Computed values

compound, space group, case, method, remark, result, expt.
BiFe2LaO6, "R32, #155", spins alternating (0001) planes, PBE, -, largest single-site spin moment (m_max) 3.783 μ_B, -
AsBi2O8V, "I-4, #82", -0.8% biaxial strain in the (110) plane, PBE, -, theoretical E_g^dir 2.356 eV, -
Mo2Ni9Ti, "R3m, #160", -0.5% uniaxial strain along [0001], EAM (force field), -, volume 11.9 Å^3/atom, -
Ce3O8Zr, "C2/c, #15", +3.6% biaxial strain in the (010) plane, r²SCAN0, -, theoretical band gap 4.33 eV, -
DyPtBi, F-43m, -, r2SCAN, -, net magnetic moment μ 1.63 μ_B/atom, -
anti-CdCl2-type Cs2O, R-3m, -3.6% biaxial strain in the (0001) plane, PBEsol, without LO-TO splitting, maximum zone-center phonon frequency (no LO-TO splitting) 316 cm^-1, -
AlCaLaO4, "I4mm, #107", +2% biaxial strain in the (110) plane, optB88-vdW, -, theoretical band gap 2.97 eV, -
ordered SnS0.5Se0.5, "R-3m, #166", "-1.5% biaxial strain in the (11-20) plane, other dimensions held", PET-OMat-S (machine-learned potential), without LO-TO splitting, maximum zone-center phonon frequency (no LO-TO splitting) 178 cm^-1, -
GaInO3, "R32, #155", +2.4% biaxial strain in the (0001) plane, RPBE, -, volume 12.5 Å^3/atom, unstrained GaInO3 (P63/mmc): volume = 11.42 Å³/atom (diffraction)
GeO4Ti, "P-42_1m, #113", -, MACE-MPA-0 (machine-learned potential), -, enthalpy of formation -2.45 eV atom⁻¹, -
AgAl2Co, "P3m1, #156", -, MACE-MPA-0 (machine-learned potential), -, volume 14.9 Å^3/atom, -
AlCu2Ni, "R-3m, #166", -, PBEsol, -, N(E) within ~0.2 eV of E_F 0.630 states/eV per atom; average Fermi velocity 4.201 10⁵ m/s; orientationally averaged unscreened plasma frequency 5.622 eV; Drude ħω_p (ab-plane component) 6.055 eV; c-axis Drude plasma frequency 4.638 eV; directionally averaged resistivity–mean free path product 8.341 10⁻¹⁶ Ω m², -